orthorhombic Sb2Se3
functional: DFT-LDA
remark: the highest of several in any direction
LO phonon at Γ: 214 cm⁻¹

Li2TiGeO5 (space group P4/nmm)
functional: revPBE+D3
electronic permittivity: 3.72

geikielite (MgTiO3)
functional: PET-OMAD, harmonic, on a structure that the potential relaxed and DFT didn't
remark: without LO-TO splitting
highest zone-center phonon frequency: 695 cm⁻¹
measured: highest zone-centre phonon 714 cm⁻¹ (powder, 293 K, Raman spectroscopy)

NaCl-type KBr, r2SCAN+rVV10 optimized structure
functional: QSGW with the vertex
theoretical least direct gap: 7.66 eV
measured: band gap 7.4 eV

uraninite (UO2)
functional: HSE
spin moment of U: 1.71 μB
measured: ordered moment 1.8 μB (for U, neutron diffraction)

SrFe12O19 (space group P6_3/mmc)
functional: PBE+D3
remark: D3 may have made this false; without LO-TO splitting
highest zone-center phonon frequency: 614 cm⁻¹
measured: SrFe12O19 (hexagonal M-type hexaferrite, P63/mmc): highest zone-centre phonon 734 cm⁻¹ (film, 300 K, Raman)

sphalerite (ZnS)
functional: GGA-PBE
theoretical least direct gap: 2.01 eV
measured: band gap 3.68 eV (zinc blende, direct, bulk)

α-WB (space group I4_1/amd)
functional: LAK
isotropic shear modulus: 208 GPa
isotropic Young's modulus: 522 GPa
isotropic Poisson's ratio: 0.252
elastic constant C11: 578 GPa
elastic constant C12: 230 GPa
elastic constant C13: 236 GPa
measured: WB (β, orthorhombic Bf CrB-type, Cmcm): Young's modulus 608 GPa